Calculated properties

MGGAC gives a germanium dopant on a phosphorus site (Ge(P)) (site 3 of 4) in In4Al3P4As3 (Cm, monoclinic) (site fraction 1/12) a computed largest Eg near the Fermi energy of 1.618 eV and a computed ε(lowest unoccupied) − ε(highest occupied) of 0.000 eV.
HSE06+D3(BJ) gives SnPt2S2Se4 (Cm, monoclinic) a computed largest Eg near the Fermi energy of 1.090 eV and a computed ε(lowest unoccupied) − ε(highest occupied) of 1.090 eV.
sX-LDA gives a silver dopant on a bismuth site (Ag(Bi)) in Bi2Ge3O9 (P63/m, hexagonal) (site fraction 1/4) a computed largest Eg near the Fermi energy of 2.479 eV, a computed ε(lowest unoccupied) − ε(highest occupied) of 1.711 eV, a net spin magnetic moment per cell of 2 μB and a largest on-site spin moment of 0.511 μB.
HSE06 hybrid DFT predicts that an arsenic dopant on an oxygen site (As(O)) (3-fold site) in ScIn2AlO6 (C2/m, monoclinic) (site fraction 1/24) has a computed largest Eg near the Fermi energy of 1.458 eV, a computed ε(lowest unoccupied) − ε(highest occupied) of 1.458 eV, a net spin magnetic moment per cell of 1 μB and a largest on-site spin moment of 0.346 μB.
PBEsol+SOC predicts that behoite (BeH2O2) has a computed largest Eg near the Fermi energy of 5.490 eV and a computed ε(lowest unoccupied) − ε(highest occupied) of 5.490 eV.
HISS predicts that a manganese dopant on a silver site (Mn(Ag)) (site 1 of 2) in Ag2TeS3 (Cc, monoclinic) (site fraction 1/12) (remark: doubtful) has a computed largest Eg near the Fermi energy of 0.820 eV.
DFT-LDA predicts that CN (Pnnm, orthorhombic) has a computed largest Eg near the Fermi energy of 3.967 eV and a computed ε(lowest unoccupied) − ε(highest occupied) of 3.967 eV.
GGA-PBEsol predicts that neutral interstitial gallium (Ga(i)) in GaAlAs2 (P1, triclinic) (periodic cell with 24 atoms) has a computed largest Eg near the Fermi energy of 0.312 eV and a computed ε(lowest unoccupied) − ε(highest occupied) of 0.000 eV.
HSE06 hybrid DFT gives a chlorine dopant on a sulfur site (Cl(S)) (next to 4 Ag and 2 Y) in CaYAgS3 (C2/m, monoclinic) (site fraction 1/18) a computed largest Eg near the Fermi energy of 1.710 eV and a computed ε(lowest unoccupied) − ε(highest occupied) of 0.000 eV.
HSE06 hybrid DFT gives Hg3Zn3S4Se2 (Cm) a computed largest Eg near the Fermi energy of 1.196 eV and a computed ε(lowest unoccupied) − ε(highest occupied) of 1.196 eV.
r2SCAN meta-GGA gives Au substituting for Mg in MgHgZn4Te6 (P3m1) (1 in 4) (remark: doubtful: the moment doesn't fit the electron count, so bands are partly filled on this k-mesh) a computed largest Eg near the Fermi energy of 0.975 eV and a computed ε(lowest unoccupied) − ε(highest occupied) of 0.000 eV.
DD-RSH-CAM predicts that a neutral vacant oxygen site (Va(O)) (site 2 of 3) in BaPtAs2O8 (C2/m, monoclinic) (periodic cell with 36 atoms) has a computed largest Eg near the Fermi energy of 5.004 eV and a computed ε(lowest unoccupied) − ε(highest occupied) of 5.004 eV.
HSE06 hybrid DFT predicts that a neutral antimony-on-gallium antisite (Sb(Ga)) in GaAl5As3Sb3 (Pm, monoclinic) (periodic cell with 48 atoms) has a computed largest Eg near the Fermi energy of 0.464 eV and a computed ε(lowest unoccupied) − ε(highest occupied) of 0.404 eV.
DD-PBE0 predicts that BaN6 (P21/m) has a computed largest Eg near the Fermi energy of 6.635 eV and a computed ε(lowest unoccupied) − ε(highest occupied) of 6.635 eV.
HSE06 hybrid DFT gives an aluminum dopant on a zinc site (Al(Zn)) in cubic Zn3N2 (site fraction 1/24) a computed largest Eg near the Fermi energy of 0.873 eV and a computed ε(lowest unoccupied) − ε(highest occupied) of 0.000 eV. Measurements on Zn3N2 (cubic anti-bixbyite, Ia-3) find an optical gap of 1.35 eV (film, optical transmittance and reflectance).
HSE06+D3(BJ) gives a cadmium dopant on a silver site (Cd(Ag)) in AuAgF5 (C2/c, monoclinic) (site fraction 1/4) (remark: doubtful) a computed largest Eg near the Fermi energy of 2.294 eV.
HISS predicts that an iridium dopant on a germanium site (Ir(Ge)) in rutile GeO2 (P42/mnm, tetragonal) (site fraction 1/16) (remark: doubtful) has a computed largest Eg near the Fermi energy of 2.903 eV. In the lab, undoped GeO2 (rutile, P42/mnm) shows a band gap of 4.6 eV (single crystal, spectroscopic ellipsometry).
RS-DDH predicts that a selenium dopant on an oxygen site (Se(O)) (next to 1 Mg and 3 Sn) in Mg3Sn2ZnO6 (Pm, monoclinic) (site fraction 1/24) has a computed largest Eg near the Fermi energy of 2.333 eV and a computed ε(lowest unoccupied) − ε(highest occupied) of 2.333 eV.
evGW0@PBEsol predicts that InAl3N4 (R3m, rhombohedral) has a computed largest Eg near the Fermi energy of 2.545 eV and a computed ε(lowest unoccupied) − ε(highest occupied) of 2.545 eV.
HSE06 hybrid DFT gives a ruthenium dopant on a magnesium site (Ru(Mg)) in chalcopyrite MgGeAs2 (site fraction 1/10) a computed largest Eg near the Fermi energy of 0.749 eV and a computed ε(lowest unoccupied) − ε(highest occupied) of 0.000 eV.
HISS gives a germanium dopant on a silicon site (Ge(Si)) in BeAg2SiS4 (I-4, tetragonal) (site fraction 1/5) a computed largest Eg near the Fermi energy of 3.707 eV and a computed ε(lowest unoccupied) − ε(highest occupied) of 3.707 eV.
r2SCAN meta-GGA predicts that MgPb2S3 (Immm, orthorhombic) has a computed largest Eg near the Fermi energy of 0.952 eV and a computed ε(lowest unoccupied) − ε(highest occupied) of 0.952 eV.
DFT-LDA gives delafossite AgInO2 (R-3m) a computed largest Eg near the Fermi energy of 0.282 eV and a computed ε(lowest unoccupied) − ε(highest occupied) of 0.282 eV. Experimentally, it has a band gap of 2.0 eV.
TASK gives a neutral sulfur-on-selenium antisite (S(Se)) (site 5 of 5) in Zn8SSe7 (Cm, monoclinic) (periodic cell with 32 atoms) a computed largest Eg near the Fermi energy of 3.050 eV and a computed ε(lowest unoccupied) − ε(highest occupied) of 3.050 eV.